Simulation summary

* Al1 Ba2 Os1 S6 (Fm-3m): DFT-PBEsol D(E) averaged from about 0.2 eV below to about 0.2 eV above E_F 0.745 states/eV per atom, Hill-averaged shear modulus G_H 34.96 GPa, VRH Young's modulus 92.14 GPa, elastic tensor component C11 135.3 GPa, elastic tensor component C12 58.73 GPa, elastic tensor component C44 32.92 GPa
* Cu3 Ni3 Sb2 (Pmm2): LAK D(E) averaged from about 0.2 eV below to about 0.2 eV above E_F 0.505 states/eV per atom
* α-W: DFT-PBE D(E) averaged from about 0.2 eV below to about 0.2 eV above E_F 0.457 states/eV per atom, average Fermi velocity 8.031 10⁵ m/s, Hill-averaged shear modulus G_H 150.1 GPa, VRH Young's modulus 387.3 GPa, elastic tensor component C11 518.5 GPa, elastic tensor component C12 201.7 GPa [experiment: shear modulus = 150 GPa, Young's modulus = 411 GPa (isotropic), C11 = 523.27 GPa (bcc, single crystal, 300 K), C12 = 198 GPa (bcc, single crystal, 298 K)]
* Fe4 Ni3 Pt1 (C2/m), ε_biax = +1.5% in the (001) plane, all other strains zero: DFT-PBE D(E) averaged from about 0.2 eV below to about 0.2 eV above E_F 0.665 states/eV per atom, spin polarization near E_F -50.45 %, maximum local spin moment 2.780 μ_B, energy relative to the unstrained structure 6.611 meV/atom, half-trace of the in-plane stress tensor (compression negative) 5.881 GPa
* Ba1 Cl1 Ge2 Hf1 (Cc), uniaxial [100] strain of -2.4%: DFT-r2SCAN D(E) averaged from about 0.2 eV below to about 0.2 eV above E_F 0.387 states/eV per atom, energy relative to the unstrained structure 3.114 meV/atom, longitudinal stress in uniaxial tension (+) or compression (−) -1.379 GPa
* CoPt (Pm-3m): DFT-PBEsol D(E) averaged from about 0.2 eV below to about 0.2 eV above E_F 1.711 states/eV per atom, spin polarization near E_F -81.75 %, maximum local spin moment 1.886 μ_B [experiment: CoPt (P4/mmm): ordered moment = 1.7 μB (powder, for Co, neutron diffraction)]
* Co5Pd (R32), -3% uniaxial strain along [1-100]: DFT-PBEsol D(E) averaged from about 0.2 eV below to about 0.2 eV above E_F 0.886 states/eV per atom, spin polarization near E_F -67.51 %, maximum local spin moment 1.697 μ_B, longitudinal stress in uniaxial tension (+) or compression (−) -9.553 GPa
* ordered TiSi0.5Ge1.5 (C2), uniaxial [001] strain of +1%: DFT-r2SCAN D(E) averaged from about 0.2 eV below to about 0.2 eV above E_F 0.342 states/eV per atom, energy relative to the unstrained structure 1.190 meV/atom, longitudinal stress in uniaxial tension (+) or compression (−) 2.615 GPa
* Sn2PbSi (R3m): DFT-PBEsol D(E) averaged from about 0.2 eV below to about 0.2 eV above E_F 0.126 states/eV per atom
* ordered W0.5Mo0.5N (P-3m1), biaxial ε_∥ = -2%, (11-20) plane: revPBE D(E) averaged from about 0.2 eV below to about 0.2 eV above E_F 0.419 states/eV per atom, average Fermi velocity 7.510 10⁵ m/s
* Co3 Pt1 Si4 (Amm2): DFT-PBEsol D(E) averaged from about 0.2 eV below to about 0.2 eV above E_F 0.598 states/eV per atom, spin polarization near E_F -30.15 %, maximum local spin moment 0.435 μ_B
* Co2 Rh1 Ru1 (Cmmm), biaxial ε_∥ = +1.6%, (001) plane: r²SCAN+rVV10 D(E) averaged from about 0.2 eV below to about 0.2 eV above E_F 0.983 states/eV per atom, average Fermi velocity 3.390 10⁵ m/s, spin polarization near E_F -21.69 %, maximum local spin moment 2.095 μ_B
* Cu2 Lu1 Y1 (Fm-3m): DFT-PBE D(E) averaged from about 0.2 eV below to about 0.2 eV above E_F 0.535 states/eV per atom, average Fermi velocity 5.206 10⁵ m/s, Hill-averaged shear modulus G_H 36.65 GPa, VRH Young's modulus 94.47 GPa, elastic tensor component C11 122.2 GPa, elastic tensor component C12 50.70 GPa
* C1 Si7 (P-43m): DFT-r2SCAN D(E) averaged from about 0.2 eV below to about 0.2 eV above E_F 0.035 states/eV per atom
* ordered FeSe0.5Te0.5 (P4mm): DFT-r2SCAN D(E) averaged from about 0.2 eV below to about 0.2 eV above E_F 0.637 states/eV per atom, average Fermi velocity 3.536 10⁵ m/s, spin polarization near E_F 34.20 %, maximum local spin moment 2.534 μ_B
* purple plague (AuAl2), +1% [111] uniaxial strain, lateral dimensions fixed: DFT-r2SCAN D(E) averaged from about 0.2 eV below to about 0.2 eV above E_F 0.295 states/eV per atom, average Fermi velocity 11.18 10⁵ m/s, energy relative to the unstrained structure 1.102 meV/atom, longitudinal stress in uniaxial tension (+) or compression (−) 1.920 GPa